Zr2Hf3S6Te4 (space group P1), neutral Te antisite on the S site (Te_S) (site 6 of 6), 30-atom cell, chemical potentials of the pure elements
functional: HSE06+D3(BJ)
remark: doubtful: it includes the strain energy of another functional's geometry
formation enthalpy: 1.12 eV

Hg2MgS3 (space group Cmc2_1), (100) face, slab thickness = 12.3 Å
functional: HSE12
computed minimum direct band gap: 2.687 eV

RuBa2LiO6 (space group Fm-3m), (110) face, slab thickness = 5.6 Å
functional: DFT-HSE06
EA: 4.60 eV

Sn2GeSi (space group I-42d), (110) surface, 6.4 Å film, hydrogen-capped
functional: DFT-PBEsol
computed band gap E_g: 1.13 eV

Ti2ZrHfC2N2 (space group C2/m)
functional: DFT-PBEsol
density of states within about 0.4 eV of the Fermi energy: 0.323 states/eV per atom
Hill-averaged shear modulus G_H: 186.9 GPa
Young's modulus E in the Hill approximation: 453.1 GPa
Γ-point frequency of the computational cell's topmost phonon branch: 700.9 cm^-1
mixing enthalpy with respect to R-3m HfTi3C2N2 and R-3m HfZr3C2N2: 39.82 meV/atom
Poisson's ratio (Hill): 0.212

MoTa7, (100) thin film, ~9 Å thick ({110} of the parent cubic lattice), outermost Mo replaced by Cr
functional: DFT-HSE06
computed band gap E_g: 0.00 eV

Ga2AgSc2 (space group P4/mbm), (100) face, slab thickness = 10.1 Å
functional: DFT-HSE06
remark: doubtful: it includes the strain energy of another functional's geometry
surface formation energy: 1.57 J/m²

PtCaF6 (space group R-3)
functional: DFT-r2SCAN
cell length a: 5.223 Å
unit-cell edge length c: 14.87 Å
experimental value: a = 5.25, c = 14.78 Å (LiSbF6 type, powder)

GaCd2AgO4 (space group Aem2)
functional: SCAN+rVV10
remark: doubtful: it includes the strain energy of another functional's geometry
ΔH_f: -1.25 eV atom⁻¹

SnGeSi10 (space group Pmm2), In substitutional on Sn (In_Sn), sublattice concentration 1/4
functional: DFT (LDA)
computed gap between the highest occupied and lowest unoccupied levels: 0.000 eV

La2Mg2N2SO (space group Pm)
functional: DFT-r2SCAN
volume: 18.6 Å³/atom

Ga2Ti2Y (space group I4/mmm)
functional: PET-OMat-S (machine-learned potential)
lowest optical-branch frequency at the BZ center (negative for an imaginary mode): 118.8 cm^-1

In2TaTi3 (space group P4/mmm)
functional: rVV10
density of states within about 0.2 eV of the Fermi energy: 0.742 states/eV per atom

Cu2Rh2Ir3 (space group Imm2)
functional: DFT-r2SCAN
volume: 13.4 Å³/atom

CaPd2SiP (space group I4mm)
functional: DFT-PBEsol
remark: without LO-TO splitting
highest optical phonon frequency at Γ: 434 cm^-1

PdMoHf2 (space group Fm-3m), (110) face, slab thickness = 11.5 Å
functional: DFT-r2SCAN
average nearest-neighbour interatomic distance: 2.794 Å
z_max − z_min of the slab's atomic positions: 9.201 Å
shortest interatomic distance: 2.766 Å

NbW3S3Se5 (space group Pm), P substituting for S (site 2 of 3), 1 in 6
functional: mTASK
density of states within about 0.4 eV of the Fermi energy: 0.315 states/eV per atom

TiHf2Te6 (space group C2/m), isolated sheet, 1 monolayer
functional: DFT-r2SCAN
density of states within about 0.2 eV of the Fermi energy: 0.290 states/eV per atom

CrTa5 (space group Cmmm), (010) face, slab thickness = 13.6 Å
functional: BEEF-vdW
electron work function: 4.93 eV

MoB (space group I41/amd)
functional: SevenNet-l3i5 (machine-learned potential)
volume: 10.5 Å³/atom
experimental value: volume 10.23 Å³/atom (diffraction)

SnSi3O8 (space group P3)
functional: r2SCAN-L
volume: 17.3 Å³/atom

MgGa (space group P-6m2)
functional: rev-vdW-DF2
remark: doubtful: it includes the strain energy of another functional's geometry
ΔH_f: -0.05 eV atom⁻¹
experimental value: MgGa (I41/a): formation enthalpy -21.07 kJ/mol, or -0.1092 eV/atom (derived from measured fusion and liquid mixing enthalpies, fusion and mixing calorimetry)

ZnPt8Sr3 (space group Cm), neutral Sr-site vacancy (V_Sr) (next to 12 Pt and 4 Sr), 36-atom cell, chemical potentials of the pure elements
functional: DFT-r2SCAN
formation enthalpy: 2.94 eV

Pd2ZrHfGe2 (space group Cm)
functional: DFT-r2SCAN
density of states within about 0.4 eV of the Fermi energy: 0.246 states/eV per atom
mixing enthalpy with respect to P63mc ZrPdGe and P63mc HfPdGe: -0.891 meV/atom